Calculated properties

* ScAu2 (I4/mmm): DFT-PBE E_f -0.83 eV atom⁻¹; vs experiment: formation enthalpy = -0.8644 eV/atom (high-temperature direct synthesis calorimetry)
* NdPO4 (neodymium phosphate) (P2_1/c): rev-vdW-DF2 E_f -3.13 eV atom⁻¹; vs experiment: formation enthalpy = -1965 kJ/mol (monazite, powder, 298.15 K, high temperature drop solution calorimetry)
* beta-cobalt aluminide: MACE-MPA-0 (a learned potential that was trained on PBE), at its own relaxed structure and not DFT's E_f -0.61 eV atom⁻¹; vs experiment: formation enthalpy = -0.572 eV/atom (CsCl type)
* Tl3TaS4 (I-43m): r2SCAN+rVV10 E_f -0.79 eV atom⁻¹
* LaPdBi (F-43m): DFT-PBE E_f -0.99 eV atom⁻¹
* NdAlGe (I4_1md): DFT-r2SCAN E_f -0.78 eV atom⁻¹
* euclase (BeAlSiO4(OH)): DFT-r2SCAN E_f -2.79 eV atom⁻¹; vs experiment: formation enthalpy = -2.9169 eV/atom (euclase, 298 K)
* paratellurite (tellurium dioxide): HSE06, corrected for spin-orbit coupling E_f -0.91 eV atom⁻¹; vs experiment: formation enthalpy = -77.75 kcal/mol (298 K)